Hf2W in Cmmm
functional: PBEsol
mean atomic volume: 19.1 Å^3/atom

WPO$_{5}$ in P4/nmm, #129
functional: PBEsol
mean atomic volume: 11.5 Å^3/atom
measured: WPO5 (Pna21): volume 13.67 Å³/atom (diffraction)